First-principles data

Sc3NbN4 (P-3m1)
functional: r²SCAN
volume per atom: 11.0 A^3/atom

CaB2H8 (Pmna)
functional: r²SCAN
volume per atom: 8.0 A^3/atom

NbVO$_{4}$F$_{2}$ (No. 1)
functional: r2SCAN+rVV10
volume per atom: 12.6 A^3/atom

PdInF$_{5}$ (No. 15)
functional: r²SCAN
volume per atom: 14.9 A^3/atom

Mn2PtGe (P4/mmm)
functional: r²SCAN
volume per atom: 14.8 A^3/atom

Ti10RhSb5 (I422)
functional: r²SCAN
volume per atom: 18.1 A^3/atom

MgPd (No. 123)
functional: r²SCAN
volume per atom: 15.7 A^3/atom
observed: MgPd (Pm-3m): volume 15.78 Å³/atom (diffraction)

NiCoIr2O6 (Pmn21)
functional: r2SCAN+U
volume per atom: 10.2 A^3/atom